According to DD-r²SCANH with spin-orbit coupling, layered perovskite K₂SrTa₂O₇ has a calculated electronic band gap of 4.79 eV. Measurements on it find an optical gap of 3.8 eV (roughly, at an unstated temperature, by diffuse reflectance, on a powder).

At the r²SCAN level, a (001)-oriented Ti₃Pd₇ surface (space group No. 123) shows a surface energy of 1.70 J/m².

At the r²SCAN level, BaOsO₃ (space group No. 221) shows a ΔH_f of -1.90 eV atom⁻¹.

According to r²SCAN, CuGeAsS (space group R3m) has a lowest antisite pair formation energy of 1.04 eV.

According to r²SCAN, NbMnPd₆ (space group No. 123) has an atomic volume of 15.1 Å³ per atom.

According to r²SCAN, Cu3Au-type Pt₃Pb has a magnetic moment per atom of 0.00 μ_B/atom.

At the r²SCAN level, a (201)-oriented β1-NiZn surface (no spin) shows a WF of 4.33 eV.

According to r²SCAN, a neutral Cu vacancy in stannite CuZn2InS4 (space group I-42m) (Cu-rich) has a formation enthalpy of 0.92 eV.

At the r²SCAN level, Ba₇MgTa₃₂O₈₈ (space group No. 149) shows a mass density of 7.97 g/cm3, a formation energy with respect to competing phases of 17 meV atom⁻¹ and a cohesive energy E_c of 7.24 eV atom⁻¹.

According to r²SCAN, Ti₂Mn₃Ge (space group No. 194) has an atomic volume of 14.2 Å³ per atom.

According to r²SCAN, a (100)-oriented Sm₂(SeO₃)₃ surface (space group No. 2) has a surface energy of 0.34 J/m².

According to the study of a defect in DD-RSH-CAM (with r²SCAN+rVV10's lattice and size correction), a Geᵢ center in InSiTe₃ (space group No. 162) has a DD-RSH-CAM donor transition level below the conduction band minimum of 0.22 eV and a min(E_T − E_V, E_C − E_T) for the deepest defect level in DD-RSH-CAM of 0.31 eV.

At the r²SCAN level, Li₄Cu₃Ni₃Te₂O₁₆ (space group No. 8) shows a shear elastic modulus of 54 GPa and a Young's modulus (Y) of 144 GPa.

At the r²SCAN level, the (110) surface of Zr3Ni3N (space group Fd-3m) (no spin) shows a surface energy of 2.12 J/m².

According to r²SCAN, SnNb₁₆V₁₅O₈₀ (space group No. 8) (remark: the magnetic order is undecided) has a maximum atomic magnetic moment μ_max of 0.05 μB, a magnetisation μ_0M of 0.00 T and an abs(P(E_F)) of 39 %.

At the HSE06 level, Rb8Ta6O19 (space group R-3) shows a calculated direct gap E_g^dir of 4.57 eV and a calculated E_g^SOC of 4.56 eV.